First-principles data

Q: What does PBEsol+DMFT give for monoclinic Bi₄CrTe₇ [C2/m] (+1.6% (010) biaxial strain, out-of-plane dimension fixed)?
A: The largest long-lived d-shell local moment in the paramagnetic state is 4.046 μ_B and the largest unscreened (instantaneous) d-shell local moment is 4.162 μ_B.

Q: What does r²SCAN give for Li2BaCrO4 [I-42m] (spins up-up-down-down)?
A: The largest atomic spin magnetic moment is 1.508 μ_B and the energy relative to the ferromagnetically initialized state is -0.542 meV per Cr atom.

Task: estimate the PBEsol+DMFT result for hexagonal CoFe₃Zr₂ [P6₃/mmc].
Answer: largest long-lived d-shell local moment in the paramagnetic state 0.760 μ_B, largest unscreened (instantaneous) d-shell local moment 1.952 μ_B and ratio of the quasiparticle effective mass to the band mass 1.927

Task: estimate the LDA result for monoclinic O₂S₃Sr₂Y₂ [C2/m].
Answer: calculated E_gap 2.06 eV

Q: What does HSE give for monoclinic MgNa₄Se₆Si₂ [C2] (-3% [100] uniaxial strain)?
A: The calculated minimum vertical band gap is 3.718 eV, the strain energy is 4.282 meV/atom and the uniaxial tensile stress (negative in compression) is -1.801 GPa.
Experimentally, unstrained MgNa4Se6Si2 (monoclinic, C2) has a band gap of 2.85 eV.

Q: What does PBEsol+SOC give for DyCu2Si2 [I4/mmm]?
A: The largest atomic spin magnetic moment is 4.565 μ_B and the largest absolute orbital contribution to an atom's magnetic moment is 2.820 μ_B.
In the lab, DyCu2Si2 (I4/mmm) shows an ordered moment of 8.2 μB (for Dy, neutron powder diffraction).

Q: What does GGA-PBEsol give for cubic Be₃HgSe₄ [P4̄3m]?
A: The calculated E_gap is 1.68 eV.

Q: What does HSE06+D3 give for monoclinic HI₃ [P2₁/m] (under 4.5 GPa)?
A: The calculated minimum vertical band gap is 0.997 eV.

Q: What does LDA give for trigonal palladium ditelluride [P3̄m1]?
A: The electronic density of states near the Fermi level (within about 0.2 eV) is 0.489 states/eV per atom and the average Fermi velocity is 6.425 10⁵ m/s.

Q: What does r²SCAN give for cubic PoSe₃ [Im3̄m]?
A: The volume is 25.9 Å³ per atom.

Q: What does r2SCAN+D3(BJ) give for triclinic C₄H₄TlI₃N₂ [P1̄]?
A: The heat of formation is -0.17 eV per atom.

Q: What does PET-OMat-S (machine-learned potential) give for cubic In₄Pt [Im3̄m]?
A: The heat of formation is -0.12 eV per atom.

Q: What does PET-OMAD-S (machine-learned potential) give for tetragonal HfNbSnTi [P4mm]?
A: The lowest q = 0 optical phonon frequency ν_opt (minus sign if imaginary) is 123.5 cm⁻¹.

Q: What does r2SCAN+SOC give for cubic IrMo₆Rh [Pm3̄]?
A: The volume is 15.3 Å³ per atom.

Q: What does r2SCAN+rVV10 give for cubic Ba₄NaO₁₂Ta₃ [Im3̄m]?
A: The volume is 14.1 Å³ per atom.

Q: What does r2SCAN-L give for hexagonal MgMnNi₆ [P6̄m2]?
A: The net magnetization is 0.79 μ_B/atom.